[PET-OMat-S+D3(BJ) (machine-learned potential)] delafossite CuGaO2, +1% isotropic strain within the (10-10) plane (remark: without LO-TO splitting): highest Γ-point phonon frequency = 675 cm-1 [expt.: unstrained CuGaO2 (rhombohedral delafossite, R-3m): highest zone-centre phonon 729 cm⁻¹ (Raman spectroscopy)]
[vdW-DF-C09] cubic CH4 (space group I-43m), external pressure of 0.5 GPa (remark: without LO-TO splitting): highest Γ-point phonon frequency = 3033 cm-1